SrGaGeH (space group P3m1), ε_biax = -1% in the (101̄0) plane by PET-OMat-S+D3(BJ) (machine-learned potential) -> wavenumber of the lowest-lying optical phonon at the Brillouin zone centre (negative if imaginary) 128.1 1/cm
PtPd₂TiSi₄ (space group Pm) by SevenNet-l3i5 (machine-learned potential) (remark: doubtful: it relaxed to a cell whose proportions differ from the given one's by over 8%) -> mean atomic volume 15.4 Å³/atom
LiAlW₂O₈ (space group P2), (100)-plane biaxial strain: -2.25%, cell clamped out of plane by HSE06@PBE -> calculated lowest direct bandgap 5.026 eV
rock-salt TlCl (space group Fm-3m) by DFT (PBEsol) -> effective mass of electrons 0.32 m_e [lab value: TlCl (CsCl structure, Pm-3m): electron mass = 0.56 m_e (polaron mass, R point)]
CsLiS (space group P6₃/mmc) by DFT (PBE) -> elastic Debye temperature θD 235.6 K
NbWP₂Cl₂ (space group P6̄m2) by DFT-LDA -> calculated band gap Eg 0.00 eV
PtPdCo₂ (space group Pmmm) by EAM (force field) -> bulk modulus K 222 GPa
BaTaSbO₆ (space group F4̄3m), in the unit cell of SrTaSbO₆ by DFT (PBEsol) -> calculated lowest direct bandgap 2.924 eV
PbZrO3 (space group I4/m) by DFT (PBE) -> mean atomic volume 18.0 Å³/atom [lab value: PbZrO3 (Pbam): volume = 14.25 Å³/atom (300 K, diffraction)]
Ge2SSe (space group R-3m) by DFT-LDA -> C44 76.81 GPa, Poisson's ratio (Hill) 0.200, polycrystalline P-wave velocity 5.186 km s⁻¹, polycrystalline transverse sound velocity 3.176 km s⁻¹, elastic Debye temperature θD 386.2 K
Hg₃Zn₃SeTe₅ (space group P3m1), ε_biax = +0.5% in the (0001) plane by DFT (r2SCAN) -> calculated lowest direct bandgap 0.151 eV
tetragonal perovskite SrRuO₃ (space group I4/mcm) by DFT (r2SCAN) (remark: doubtful) -> mean atomic volume 12.1 Å³/atom [lab value: SrRuO3 (Pnma): volume = 12.08 Å³/atom (diffraction)]
rock-salt BaS (space group Fm-3m) by hybrid DFT (HSE06) -> calculated lowest direct bandgap 3.369 eV [lab value: smallest direct gap = 3.94 eV (NaCl type, single crystal, 2 K, direct gap at X point)]
Cu₂GaAl₂ (space group P3m1) by PBE+D4 -> mean atomic volume 14.5 Å³/atom
Lu2O2Se (space group P-3m1) by DFT (PBEsol) -> crystal density 9.640 g/cm³, ⟨dNN⟩ 2.349 Å, a 3.716 Å, c-axis length 6.639 Å [lab value: a = 3.741 Å (single crystal, 100 K, single-crystal X-ray diffraction)]
Zn₃Bi (space group I4/mmm) by AM05 -> mean atomic volume 18.7 Å³/atom
BiVO4 (space group P4/nbm), +0.8% uniaxial strain along [100] by B3LYP -> calculated band gap Eg 2.64 eV
ZnWO₄ (space group P2/c), +1.5% uniaxial deformation along [100] by DFT (PBEsol) (remark: without LO-TO splitting) -> highest Γ-point phonon frequency 873 1/cm [lab value: unstrained ZnWO4 (wolframite, monoclinic, P2/c): highest zone-centre phonon = 908 cm⁻¹ (powder, 300 K, Raman scattering)]
SrC₂N₂Se₂ (space group C2/c), in the unit cell of SrC₂N₂S₂ by HSE06@PBE -> calculated lowest direct bandgap 4.476 eV
MnFeCo₃Ni₃ (space group R3̄m) by DFT (PBEsol) -> enthalpy of formation -0.01 eV atom⁻¹
Ca₂ZnO₃ (space group Immm) by DFT (PBE) -> calculated lowest direct bandgap 2.836 eV
InGaAl₂Sb₄ (space group P4̄m2), +2% uniaxial deformation along [110] by DFT (PBE) -> a 4.506 Å, c-axis length 12.56 Å, crystal density 4.726 g/cm³, ⟨dNN⟩ 2.729 Å, d_min(Ga–first shell) 2.720 Å, maximum first-shell Ga–neighbour separation r_max 2.720 Å
beta-Y₂Si₂O₇ by DFT (PBEsol) -> d_min(Si–first shell) 1.631 Å, maximum first-shell Si–neighbour separation r_max 1.642 Å
InGa₃Se₃S (space group P3m1), ε_biax = +1% in the (0001) plane by PET-OMat-S+D3(BJ) (machine-learned potential) (remark: without LO-TO splitting) -> highest Γ-point phonon frequency 304 1/cm
AlInGa2O6 (space group Cm) by DFT (PBE) -> crystal density 5.346 g/cm³, ⟨dNN⟩ 1.882 Å, a 11.55 Å, lattice constant b 3.166 Å, c-axis length 6.767 Å, conventional unit-cell parameter β 108.8 degrees
W₂MoS₆, sheet, uniaxially strained by +1.2% along a shortest lattice vector by PBE+rVV10L -> EA 3.99 eV
HT-clinoenstatite MgSiO₃ by DFT (PBE) -> crystal density 3.159 g/cm³, ⟨dNN⟩ 1.721 Å, a 9.532 Å, lattice constant b 8.962 Å, c-axis length 5.071 Å, conventional unit-cell parameter β 102.9 degrees [lab value: MgSiO3 (orthopyroxene, Pbca): density = 3.198 g/cm³]
Sr2Ti2P2OF2 (space group I4/mmm) by SevenNet-0 (machine-learned potential) -> mean atomic volume 16.5 Å³/atom
Ba₃SeTe₂ (space group P3m1), ordered, space group P3m1, 31% unlike pairs by DFT (PBEsol) -> crystal density 5.208 g/cm³, ⟨dNN⟩ 3.388 Å, a 4.727 Å, c-axis length 24.59 Å
MgZnO2 (space group P4/mmm), -3% biaxial strain in the (001) plane by PET-OMat-S+D3(BJ) (machine-learned potential) -> elastic strain energy 18.27 meV per atom, average in-plane normal stress (+ tensile, − compressive) -10.89 GPa
HfZrO4 (space group P-4m2) by PBE0 -> calculated band gap Eg 6.72 eV
AuLi₂AsTe₄ (space group P4̄2m), (110)-plane biaxial strain: -2.4%, cell clamped out of plane by DFT (PBEsol) -> density of states within about 0.2 eV of the Fermi energy 0.351 states/eV per atom, elastic strain energy 7.144 meV per atom, average in-plane normal stress (+ tensile, − compressive) -1.633 GPa